DFT results

Compound  Space group  Case  Method  Remark  Result  experiment
GeSc2SeTe3  Imm2  -  GGA-PBE  -  electron effective mass 0.47 m₀  -
In2S3  R-3c  +3% biaxial strain in the (11-20) plane, other dimensions held  GGA-PBEsol  -  ⟨d_NN⟩ 2.597 Å; minimum first-shell coordination distance d_min of S 2.589 Å; distance from sulfur to the furthest atom in its first coordination sphere 2.757 Å  -
BaCu2PCl  I4mm  -  GGA-PBE  without LO-TO splitting  ω_max(Γ) 394 1/cm  -
14H-SiC  P3m1  -0.8% uniaxial strain parallel to [1-100]  GFN1-xTB (tight binding)  -  hole conductivity effective mass (directional harmonic mean) 1.185 m₀  unstrained SiC (α, hexagonal, P63mc): hole mass 1 m_e
ordered MoSe1.5Te0.5  P3m1  -  rev-vdW-DF2  -  mean atomic volume 21.6 Å3/atom  -
RuMoSr2Ba2O8  Amm2  (001)-plane biaxial strain: -2%  GGA-PBE  -  cell length a 5.482 Å; cell length b 5.486 Å; cell parameter along the c axis 13.47 Å; crystal density 6.354 g/cm^3; ⟨d_NN⟩ 2.174 Å; minimum first-shell coordination distance d_min of Mo 1.900 Å  -
C15 MgZn2  Fd-3m  started as R32  GGA-PBEsol  -  ΔE_f -0.14 eV/atom  MgZn2 (P63/mmc): formation enthalpy -41.4 kJ/mol (298 K, acid solution calorimetry)
Pt3Cs2S2Se2  Fmm2  (001)-plane biaxial strain: -2%  HSE06@PBE  -  calculated E_g (direct) 2.467 eV  -
Cu2MgSiO4  P-3m1  -  SevenNet-0 (machine-learned potential)  without LO-TO splitting  ω_max(Γ) 791 1/cm  -
NbScBa2O6  P4/mmm  +1% uniaxial strain parallel to [110]  r²SCAN  -  total energy per atom referenced to zero strain 0.998 meV per atom; uniaxial tensile stress (negative in compression) 2.535 GPa  -
MoW2VSi8  P2/m  (010)-plane biaxial strain: -1%  WC  -  density of electronic states g(E) within roughly 0.4 eV on either side of the Fermi level 0.243 states/eV per atom  -
Hf3InN4  Pm-3m  -  DFT-LDA  -  density of electronic states g(E) within roughly 0.2 eV on either side of the Fermi level 0.274 states/eV per atom  -
Al5Co4NbTi2  Pm  (100)-plane biaxial strain: -1.5%  GGA-PBEsol  -  density of electronic states g(E) within roughly 0.4 eV on either side of the Fermi level 0.773 states/eV per atom; total energy per atom referenced to zero strain 5.119 meV per atom; direction-averaged in-plane stress σ_ip (positive for tension) -4.249 GPa  -
K2SnCl6  Fm-3m  +2.4% uniaxial strain along [110]  DFT-LDA  -  electron effective mass 0.37 m₀  -
Zn2CdTe3  P3m1  -2% uniaxial strain parallel to [1-100]  GGA-PBE  -  electron effective mass 0.07 m₀  -
ordered Ge0.25Si0.75  C2/m  3 GPa  GGA-PBEsol  without LO-TO splitting  ω_max(Γ) 518 1/cm  Ge0.25Si0.75 (diamond-type random alloy, Fd-3m): highest zone-centre phonon 502 cm⁻¹ (film, 300 K, Raman scattering)
Ni2CoFe  Pmm2  -  optB86b-vdW  doubtful: it includes the strain energy of another functional's geometry  ΔE_f -0.05 eV/atom  -
Pt2Si  P63/mmc  10 GPa  GGA-PBE  -  mean atomic volume 14.4 Å3/atom  Pt2Si (I4/mmm) at ambient pressure: volume 15.49 Å³/atom (diffraction)
Cd2Cu2N  P4/mmm  -  GGA-PBE  -  crystal density 7.482 g/cm^3; ⟨d_NN⟩ 2.257 Å; cell length a 3.908 Å; cell parameter along the c axis 5.317 Å; mean bond length between the Cu site and its 2 nearest neighbours 1.954 Å  -
Sr2NF  R-3m  -  GGA-PBE  -  electron effective mass 0.33 m₀  -
SnZrBa2O6  P4/mmm  (001)-plane biaxial strain: -2.4%  GGA-PBEsol  -  (001) out-of-plane strain 1.440 %  -
Al2GaAsSb2  P3m1  -  HSE  -  calculated E_g (direct) 0.723 eV  -
Co6WTa  P4/mmm  -  SevenNet-0 (machine-learned potential)  -  ΔE_f -0.14 eV/atom  -
InAgAsCl  P3m1  (0001)-plane biaxial strain: +2%  r²SCAN  -  mean atomic volume 28.7 Å3/atom  -
MoWGeSi3  P4mm  -  GGA-PBE  doubtful: it includes the strain energy of another functional's geometry  ΔE_f -0.29 eV/atom  -
NiPd2PtGe4  Pm  (001)-plane biaxial strain: +1%  GGA-PBE  -  cell length a 5.750 Å; cell length b 3.667 Å; cell parameter along the c axis 6.110 Å; crystal density 9.759 g/cm^3; ⟨d_NN⟩ 2.473 Å; minimum first-shell coordination distance d_min of Pd 2.445 Å  -
BiI  P63/mmc  -  vdW-DF-cx  doubtful: it includes the strain energy of another functional's geometry  E − E(C2/m, form 1) 762.2 meV per atom  -
CuAlHfTiO6  R3  -  SevenNet-l3i5 (machine-learned potential)  -  ΔE_f -2.64 eV/atom  -
ordered W0.25Mo0.75S2  Imm2  -  PET-OMat-S+D3(BJ) (machine-learned potential)  -  mean atomic volume 17.5 Å3/atom  -
VWC2  P3m1  -  PET-OMat-S (machine-learned potential)  -  frequency of the lowest Γ-point optical mode (negative values denote imaginary frequencies) 37.86 1/cm  -
TaNbCN  Pmm2  +2% uniaxial strain along [010]  GGA-PBE  -  cell length a 2.998 Å; cell length b 5.862 Å; cell parameter along the c axis 5.189 Å; crystal density 10.92 g/cm^3; ⟨d_NN⟩ 2.249 Å; minimum first-shell coordination distance d_min of N 2.233 Å  -
Zn2PdAu  Fm-3m  -  GGA-PBE  -  density of electronic states g(E) within roughly 0.2 eV on either side of the Fermi level 0.319 states/eV per atom; mean Fermi velocity ⟨v_F⟩ 11.25 10⁵ m/s  -